Simulation summary

[vdW-DF-cx] HfZr₂Ti₂N₅ (R3m), biaxially strained by +0.75% in the (0001) plane: theoretical bandgap energy = 0.00 eV
[GGA-PBE] MgMnGe (P4/nmm), under uniaxial strain of -1.5% in the [001] direction: volume = 16.2 Å^3/atom; vs observed: unstrained MgMnGe (P4/nmm): volume 17.14 Å³/atom (diffraction)
[PBE+D4] In₂GaAlS₆ (P6̄m2): conduction-band effective mass = 0.10 m₀
[GFN1-xTB (tight binding)] ordered Ga₀.₇₅Al₀.₂₅As (Cm), biaxially strained by -1.5% in the (010) plane: E(ε) − E(0) = 3.693 meV/atom, average in-plane normal stress (+ tensile, − compressive) = -1.696 GPa
[SCAN] tetragonal HfO₂: volume = 10.9 Å^3/atom; vs observed: HfO2 (P21/c): volume 11.53 Å³/atom (diffraction)
[MACE-MPA-0 (machine-learned potential)] CrBiMoSb₃ (Pm), under uniaxial strain of +1.2% in the [100] direction: volume = 24.2 Å^3/atom
[r²SCAN] ScAl3N4 (Pm-3m): conduction-band effective mass = 0.41 m₀
[PBE+D3(BJ)] AlSb (F-43m): formation enthalpy = -0.11 eV/atom; vs observed: formation enthalpy -50.2 kJ/mol
[r²SCAN] Ti4VC2N3 (R3m): volumetric mass density = 5.356 g/cm³, average distance from each atom to its closest neighbor = 2.105 Å, unit-cell edge length a = 3.002 Å, cell parameter along the c axis = 36.75 Å, V-site bond length averaged over the 6 nearest neighbours = 2.098 Å
[GGA-PBE] In5P3As2 (I-4m2) (remark: without LO-TO splitting): highest Γ-point phonon frequency = 306 cm^-1
[LDA] ordered Hf₀.₅Ti₀.₅N (P4/mmm): D(E) averaged from about 0.2 eV below to about 0.2 eV above E_F = 0.381 states/eV per atom, mean Fermi velocity ⟨v_F⟩ = 7.803 10⁵ m/s
[GGA-PBE] Zn₂SiO₄ phase II, +6.75% shear deformation between [110] and [001]: E(ε) − E(0) = 11.09 meV/atom, shear component of the stress tensor = 4.438 GPa
[r²SCAN] HfZrSi2 (Cmmm), on the lattice of HfTiSi2: D(E) averaged from about 0.2 eV below to about 0.2 eV above E_F = 0.383 states/eV per atom, mean Fermi velocity ⟨v_F⟩ = 5.244 10⁵ m/s
[GFN1-xTB (tight binding)] ordered In₀.₂₅Ga₀.₇₅As (Amm2), biaxially strained by +1.5% in the (001) plane: volume = 24.6 Å^3/atom
[GGA-PBEsol] Hf2N2O (Cc): theoretical direct gap E_g,dir = 2.332 eV
[GGA-PBEsol] GaAl₂N₃ (Cm), +1.5% biaxial strain in (010), no Poisson relaxation: hole conductivity effective mass (directional harmonic mean) = 0.646 m₀, E(ε) − E(0) = 6.765 meV/atom, average in-plane normal stress (+ tensile, − compressive) = 6.707 GPa
[r²SCAN] TiW (Pm3̄m), uniaxial strain ∥ [111]: +2.4%, transverse dimensions constant: theoretical bandgap energy = 0.00 eV
[GGA-PBEsol] omega-Ti: volumetric mass density = 4.851 g/cm³, average distance from each atom to its closest neighbor = 2.666 Å, unit-cell edge length a = 4.508 Å, average first-shell bond length around the Ti site = 2.868 Å; vs observed: a = 4.625, c = 2.813 Å (ω); Ti (α, hexagonal, P63/mmc): density 4.5 g/cm³
[GGA-PBEsol] GaBP2 (P3m1): formation enthalpy = -0.16 eV/atom
[GGA-PBE] Lu₄AlNbO₁₀ (Cc), biaxially strained by -3.6% in the (100) plane (remark: doubtful): conduction-band effective mass = 4.32 m₀
[rVV10] Ge₂SbInTe₅ (P3m1): formation enthalpy = -0.14 eV/atom
[PBE+D3(BJ)] LiC₁₂ (P6/mmm), uniaxial strain ∥ [11̄00]: +2.4%, transverse dimensions constant: D(E) averaged from about 0.4 eV below to about 0.4 eV above E_F = 0.129 states/eV per atom, E(ε) − E(0) = 14.57 meV/atom, longitudinal stress in uniaxial tension (+) or compression (−) = 22.50 GPa
[PBE+SOC] TiPdSi (F-43m): B_0 = 145 GPa
[GGA-PBE] Zr₅TiN₆ (Pmmm), biaxially strained by -3% in the (001) plane: D(E) averaged from about 0.4 eV below to about 0.4 eV above E_F = 0.340 states/eV per atom